Formula & Space group & System & Theory & Result & observed \\
\hline
SnGeS$_2$ & P4/mmm, #123 & - & GGA-PBEsol & bulk elastic modulus 65 GPa & - \\
ZrW2MoN4 & P2/m & -2% biaxial strain in the (001) plane & GGA-PBE & theoretical band gap E$_g$ 0.0 eV & - \\
WMo3N4 & P2/m & - & PET-OMat-S (machine-learned potential) & shear modulus (VRH average) 217.5 GPa; Hill Young's modulus E$_H$ 539.8 GPa & - \\
hcp Mg & - & at 6 GPa & r²SCAN & mean atomic volume 20 Å^3/atom & Mg (P63/mmc) at ambient pressure: volume = 23.24 Å³/atom (diffraction) \\